rock-salt GaN in Fm-3m / vdW-DF-cx / calculated band gap Eg 0.57 eV [experiment: GaN (wurtzite, P63mc): band gap 3.4 eV (optical)]
WCu2 in #191, lattice fixed to that of TiCu2 / DFT (LDA) (remark: doubtful) / average vF 2.913 10⁵ m/s
Ag2LiGaF6 in #225, lattice fixed to that of K2LiGaF6 / DD-r2SCANH / calculated band gap Eg 6.79 eV
Mg3Zn4Te7 in #160 / SevenNet-l3i5 (machine-learned potential) / Voigt–Reuss–Hill shear modulus 16.08 GPa / aggregate Young's modulus Y (VRH) 42.37 GPa / elastic constant C11 64.93 GPa / elastic constant C12 27.74 GPa / elastic constant C13 23.06 GPa / elastic constant C33 70.64 GPa
Lu2SbO2 in #139 / MACE-MPA-0 (machine-learned potential) (remark: without LO-TO splitting) / highest Γ-point phonon frequency 517 cm^-1
BaCdO2 in #62 / MACE-MPA-0 (machine-learned potential) / ΔHf -1.93 eV per atom
LaHf2Zn in #123 / DFT-PBEsol / volume per atom 21.7 Å^3/atom
MgZr2Rh in P4mm, +0.5% uniaxial strain along [110] / LAK / density of states N(E) averaged over approximately EF ± 0.2 eV 0.439 states/eV per atom / average vF 4.290 10⁵ m/s
SrFePtP2 in #119 / DFT-PBEsol / density of states N(E) averaged over approximately EF ± 0.2 eV 0.591 states/eV per atom / Voigt–Reuss–Hill shear modulus 45.27 GPa / aggregate Young's modulus Y (VRH) 117.7 GPa / elastic constant C11 204.7 GPa / elastic constant C12 84.36 GPa / elastic constant C13 62.89 GPa
BaSrBiSbO6 in #8 / DFT-r2SCAN (remark: doubtful: the cell and its end members may not have kept one structure) / energy relative to the composition-weighted average of Ba2BiSbO6 and Sr2BiSbO6 in their C2/m forms 8.427 meV per atom
platinum digermanide in #225, lattice fixed to that of PtSn2 / DFT-r2SCAN / mean distance to the closest neighbouring atom 2.804 Å / mean distance d_avg of the 4 nearest atoms from the Ge site 2.804 Å
Hf2CN in #59 / DFT (LDA) / volume per atom 11.6 Å^3/atom
In5GaAs2Bi4 in #5 / r2SCAN+D3(BJ)-ATM+SOC / density of states N(E) averaged over approximately EF ± 0.4 eV 0.090 states/eV per atom
Ba2ZrTiO6 in #225, uniaxial strain ∥ [111]: +1.5% / DFT-PBEsol / lowest q = 0 optical phonon frequency ν_opt (minus sign if imaginary) 99.19 cm^-1 / ε∞ (isotropic average) 5.679 / directionally averaged long-wavelength refractive index 2.383 / optical anisotropy Δn (ne − no) 0.011
WC-type NbN in P-6m2 / DFT-HSE06 / lowest q = 0 optical phonon frequency ν_opt (minus sign if imaginary) 550.6 cm^-1
TiRu2Pt2Al3 in #99 / HISS+SOC / calculated band gap Eg 0.00 eV
In3AlPAs3 in #25, P = 4 GPa / DFT-r2SCAN / volume per atom 24.9 Å^3/atom
RbYIn2Br6 in R3 / DFT-PBEsol / elastic constant C13 10.66 GPa / elastic constant C33 11.83 GPa / elastic constant C44 4.70 GPa / Poisson's ratio from the Hill-averaged bulk and shear moduli 0.409 / longitudinal sound speed in the polycrystalline material 2.070 km s⁻¹ / aggregate shear-wave velocity VS 0.812 km s⁻¹
Rb2AuCl in #63, uniaxial strain ∥ [010]: -1.2% / DFT-HSE06 / distance from gold to the furthest atom in its first coordination sphere 3.011 Å / mean strain normal to the load axis 0.281 %
Ca2ScAuO6 in Fm-3m / DFT-r2SCAN / lowest q = 0 optical phonon frequency ν_opt (minus sign if imaginary) -229.6 cm^-1 / ε∞ (isotropic average) 5.248 / directionally averaged long-wavelength refractive index 2.291 / optical anisotropy Δn (ne − no) 0.000
YW2Si2C in #123 / DFT-PBEsol (remark: without LO-TO splitting) / highest Γ-point phonon frequency 643 cm^-1
β-cristobalite silica in #122, shear strain of +3.6% between the [110] and [001] directions / non-SCC DFTB (tight binding) / E(ε) − E(0) 1.459 meV per atom / shear stress component 0.939 GPa
NbMo4Pt2Cu in P-4m2 / HISS / calculated band gap Eg 0.00 eV
YCuSnSe2S in #9 / CAM-B3LYP / maximum phonon frequency at Γ (simulation cell) 276.1 cm^-1
Rb4TeSeS4 in #8 / r2SCAN+D3(BJ) / hole effective mass (harmonic mean over directions) 5.394 m_0
Ta2W3Mo in Amm2 / DFT-PBEsol / longitudinal sound speed in the polycrystalline material 5.057 km s⁻¹ / aggregate shear-wave velocity VS 2.672 km s⁻¹ / θD from the mean sound velocity 351.7 K
MnPt5 in #123 / DFT-HSE06 (remark: not the ground state) / density of states N(E) averaged over approximately EF ± 0.2 eV 0.547 states/eV per atom / spin polarisation of the electronic states near the Fermi level 43.94 % / maximum site-projected spin moment 4.361 μ_B
La4AlGa3 in #8, (001)-plane biaxial strain: -1% / CHGNet 0.3.0 (machine-learned potential) (remark: doubtful: it relaxed to a cell whose proportions differ from the given one's by over 8%) / lowest q = 0 optical phonon frequency ν_opt (minus sign if imaginary) 35.15 cm^-1
Rb2KCu3Cl6 in C2/m / DFT-r2SCAN / maximum phonon frequency at Γ (simulation cell) 413.9 cm^-1 / energy relative to the composition-weighted average of KCuCl2 and RbCuCl2 in their R-3m forms 0.433 meV per atom
Sr2ZrTiO6 in #12, (001)-plane biaxial strain: -0.8% / DFT-r2SCAN / unit-cell parameter a 9.723 Å / length of lattice vector b 5.625 Å / c-axis length 5.707 Å / crystallographic density Dx 5.331 g/cm³ / mean distance to the closest neighbouring atom 2.087 Å / shortest Sr–X distance (X in the first shell) 2.536 Å
Sn2SiGeSe6 in #146 / DFT-PBEsol / bulk modulus 50 GPa
InAlS2 in #15 / DFT-HSE06 / ΔHf -0.89 eV per atom